DFT results

Crystal, Space group, Case, Theory, Calculated E_gap [eV], observed
chalcopyrite CuInSe2, I-42d, +1% (001) biaxial strain, PBEsol, 0.00, "unstrained CuInSe2 (chalcopyrite, I-42d): band gap = 1.01 eV (quoted experimental gap-composition relation)"